* eta-UO₃, (100) facet, 13.0-Å-thick slab: HISS ionisation energy 8.55 eV
* monoclinic CsHgBrI₂ (P2₁/m), (010) facet, 13.4-Å-thick slab: GGA-PBEsol ionisation energy 6.03 eV
* trigonal BaGeOsO₆ (P312), (11-20) facet, 10.3-Å-thick slab: GGA-PBEsol ionisation energy 5.44 eV
* GeSiC2 (Ama2), (100) surface, 5.3 Å film: r²SCAN ionisation energy 5.05 eV
* orthorhombic K₂CuNbSe₄ (Fddd), (010) facet, 16.7-Å-thick slab: DFT-LDA ionisation energy 4.75 eV
* IrAsTe (P213), (001) surface, 6.2 Å film: r2SCAN+rVV10 ionisation energy 5.08 eV
* Sb2STe2, neutral S vacancy (6-fold site) in a sheet, 40-atom cell: rSCAN (remark: doubtful: the cells may differ in a second way, such as a distortion that only some of them made, so their differences needn't come from the stated change) ionisation energy 5.51 eV
* RhAsTe, thin (001)-oriented layer, thickness: approx. 12 Å: HLE17 ionisation energy 5.77 eV
* tetragonal ordered Cd₀.₈Hg₀.₂Se (I-4m2), (100) facet, 4.3-Å-thick slab: GGA-PBEsol ionisation energy 5.61 eV
* Ga4BP4Sb, (11-20) film, about 8 Å thick (on the ordered crystal's own axes): HISS (remark: doubtful: this k-mesh is coarse for a metal) ionisation energy 5.29 eV
* MgHgSe2 (Pna21), (100) surface, 3.7 Å film: r²SCAN ionisation energy 5.90 eV
* monoclinic Ga₂NP (Cm), (010) facet, 5.3-Å-thick slab: r2SCAN+rVV10 ionisation energy 5.53 eV
* CsHg2GaSe4 (I222), (001) surface, 13.7 Å film: HISS ionisation energy 6.46 eV
* Sr3Bi2 (P-3m1), (11-20) surface, 5.6 Å film: GGA-PBEsol ionisation energy 3.23 eV
* hexagonal GeS (P6₃mc), two-dimensional crystal, thickness of 2 layers: v2-sregTM (remark: doubtful) ionisation energy 6.35 eV [measured: GeS (orthorhombic (GeS-type, Pnma)): ionisation energy = 5.7 eV (photoemission)]
* ordered W₀.₅Mo₀.₅S₁.₅Se₀.₅, two-dimensional crystal: r²SCAN (remark: doubtful) ionisation energy 5.65 eV